DFT results

In experiments on unstrained Co3W (P63/mmc), the volume is 11.69 Å³/atom (diffraction). When D019 Co3W in P6_3/mmc (-2% equibiaxial strain in (0001)) is calculated with PBEsol, the V/N is 10.8 Å3/atom.
We ran PBEsol on AlSbO4 in Cmcm and found that its V/N is 11.5 Å3/atom.
We ran r2SCAN on thallium hexafluoroantimonate in R-3 (remark: doubtful: two programs disagree under PBEsol) and found that its V/N is 16.1 Å3/atom.
When SnSc2Si3O11 in P1 is calculated with HSE06+D3(BJ), the V/N is 14.2 Å3/atom.
When AlLi2H5 in P4/mmm is calculated with PBEsol+D3(BJ), the V/N is 9.4 Å3/atom.
We ran AM05 on Ca2MgN2 in C2/m and found that its V/N is 17.1 Å3/atom.
When Zr2InAl in I-4m2 is calculated with mBEEF, the V/N is 20.8 Å3/atom.
We ran r2SCAN on Zn2Mg6N in P4/mmm and found that its V/N is 17.3 Å3/atom.